DFT results

a hybrid's calculation of manganese's light (HSE06 ΔSCF on r2SCAN+U's structure, scaled to measurement) predicts that rubidium metazirconate (C2/m) has a ²E → ⁴A₂ transition energy of Mn⁴⁺ of 1.99 eV.